DFT results

According to DFT-r2SCAN, Ba₄AsBr₅ [Immm, #71] has a volume of 40.6 Å³/atom.

At the DFT-r2SCAN level, In₂NiIr₂Ti₃Si [Amm2, #38] shows a volume of 15.6 Å³/atom.

At the HISS level, CrTa4NbB6 [P2/m] shows a volume of 11.4 Å³/atom.

At the r²SCAN+D3(BJ) level, Ta₂TiS₂Se₄ [P3m1, #156] shows a volume of 21.8 Å³/atom.

At the DFT-HSE06 level, Sr2Ag2ZrSe4S [Cm] shows a volume of 25.0 Å³/atom.

At the DFT-PBEsol level, AgAuSi₄P₄ [P2/c, #13] shows a volume of 20.0 Å³/atom.

According to DFT-HSE06, stannite HgCu₂GeS₄ (under uniaxial strain of -2% in the [100] direction) has a volume of 20.1 Å³/atom. Experiment gives unstrained HgCu2GeS4 (I-42m) a volume of 19.84 Å³/atom (diffraction).

At the DFT-PBEsol level, Ni₂Co₂RuSi₁₀ [R3m, #160] shows a volume of 13.1 Å³/atom.

According to AM05, Sn₄CuAuNi₂ [P3̄m1, #164] has a volume of 18.2 Å³/atom.

According to DFT-PBEsol, MgCaRb₂Sb₂ [I4mm, #107] has a volume of 36.4 Å³/atom.

At the DFT-r2SCAN level, Ba2Au2Zn [C2/m] shows a volume of 30.5 Å³/atom.

According to SevenNet-0 (machine-learned potential), Pd₅Pt₂Fe₂Mn [P4mm, #99] ((001) plane strained biaxially by -0.8%) has a volume of 14.0 Å³/atom.

According to SG4, anti-rutile dititanium nitride ((100) plane strained biaxially by +2.4%) has a volume of 12.4 Å³/atom. Experimentally, unstrained Ti2N (P42/mnm) has a volume of 12.37 Å³/atom (diffraction).

At the LAK level, InAl5SbAs5 [P3m1] shows a volume of 25.7 Å³/atom.

According to PET-OMat-S (machine-learned potential), In₄NP₃ [P3m1, #156] has a volume of 23.7 Å³/atom.

At the DFT-PBEsol level, NbRu5CoAl5 [I-4m2] (at 6 GPa) shows a volume of 13.0 Å³/atom.

At the HISS level, Ta2Al3Ti2 [R-3m] shows a volume of 16.4 Å³/atom.

According to DFT-r2SCAN, BiAuBa [P6₃/mmc, #194] has a volume of 33.1 Å³/atom. Experimentally, BiAuBa (P63/mmc) has a volume of 31.84 Å³/atom (diffraction).

According to r²SCAN+D3(BJ), In4Al2NAs5 [P3m1] (at 3 GPa) has a volume of 23.0 Å³/atom.

At the DFT-PBEsol level, Sn₃MnSr [Pm3̄m, #221] (remark: not the ground state) shows a volume of 26.0 Å³/atom.

At the DFT-PBEsol level, L10 PtCo [P4/mmm, #123] shows a volume of 12.9 Å³/atom. In experiments on PtCo (P4/mmm), the volume is 13.34 Å³/atom (diffraction).

According to DFT-PBEsol, Cd3HgZn4Se8 [R3m] (at 1.5 GPa) has a volume of 24.7 Å³/atom.

At the DFT-r2SCAN level, AlCu₄Lu₅ [P4/mmm, #123] shows a volume of 19.6 Å³/atom.

At the MACE-MPA-0 (machine-learned potential) level, Li2ReSe3 [R-3c] shows a volume of 17.6 Å³/atom.

According to DFT-PBEsol, ZrPtS4 [I41md] has a volume of 20.2 Å³/atom.

According to PET-OMAD-S (machine-learned potential), KAgC2N2 [R-3m] has a volume of 23.6 Å³/atom. When KAgC2N2 (P-31c) is measured, the volume is 23.02 Å³/atom (diffraction).

At the MACE-MPA-0 (machine-learned potential) level, InDySe₂ [R3̄m, #166] shows a volume of 29.3 Å³/atom.

According to MACE-MPA-0 (machine-learned potential), Ti2Ta2W2C3 [C2/m] has a volume of 13.0 Å³/atom.

According to DFT-r2SCAN, Ga₅N₂P₂Sb [R3m, #160] has a volume of 18.1 Å³/atom.

At the LAK level, KSrSb [P4/nmm] shows a volume of 44.7 Å³/atom.

According to DFT-r2SCAN, HfLiScSe₄ [Imma, #74] has a volume of 24.2 Å³/atom.

At the MACE-MPA-0 (machine-learned potential) level, GaCoFe [P6₃/mmc, #194] shows a volume of 12.2 Å³/atom.